Calculated properties

[PBEsol+D3(BJ)] Zn2InGa3O8 [Cm] (remark: doubtful: it includes the strain energy of another functional's geometry): energy of formation = -1.73 eV/atom
[GGA-PBE] PtSn4 (001) surface [Ccce], 9.8 Å thick film: work function = 4.34 eV; vs measured: PtSn4 (orthorhombic PtSn4, Ccce): work function = 4.7 eV (film, (010) face, photoemission secondary electron cut-off)
[GGA-PBEsol] ZrSi2 [Cmcm], (110) surface, 10.7 Å film: mean distance to the nearest neighbour = 2.521 Å, distance between the film's outermost nuclei = 9.563 Å, shortest distance between two atoms = 2.384 Å
[r²SCAN] boron antimonide [Fmm2], nanosheet, thickness of 3 layers (remark: doubtful: the cells may differ in a second way, such as a distortion that only some of them made, so their differences needn't come from the stated change): calculated band gap = 0.24 eV
[DFT-LDA] In2AlSb2As (11-20) surface [P3m1], 6.6 Å thick film (remark: doubtful: it includes the strain energy of another functional's geometry): surface energy = 0.61 J/m2
[MACE-MPA-0 (machine-learned potential)] In2TeSe [Pmn21]: shear modulus (Hill average) = 9.76 GPa, Young's modulus (Hill average) = 24.94 GPa, highest zone-centre vibration of the computed cell = 194.4 cm⁻¹, energy of mixing from InSe and InTe in the Pnnm structure = 11.01 meV/atom, Poisson's ratio (Hill average) = 0.277, longitudinal speed of sound in a polycrystal = 2.356 km/s
[revPBE] Fe4Ni [C2/m], (100) surface, 17.2 Å film: calculated band gap = 0.00 eV
[GGA-PBEsol] Ba2ZrTiO6 [Fm-3m], substitutional La impurity at the Ba site (La(Ba)), site fraction 1/8: calculated widest gap near the Fermi level = 2.564 eV, calculated gap between filled and empty levels = 0.000 eV; vs measured: undoped Ba2ZrTiO6 (alloy, Pm-3m): band gap = 3.3 eV (diffuse reflectance)